DFT results

Q: What does PBE give for L10 NiZn (P4/mmm, no. 123)?
A: The mean atomic volume is 12.1 A^3/atom.
In the lab, it shows a volume of 12.19 Å³/atom (diffraction).

Q: What does r2SCAN give for monoclinic ordered NbAs0.25P0.75 (Cm, no. 8)?
A: The a is 12.01 Å, the lattice parameter b is 3.352 Å, the unit cell dimension c is 6.763 Å, the D_calc is 6.859 g/cc, the ⟨dNN⟩ is 2.548 Å and the conventional unit cell angle β is 106.3 degrees.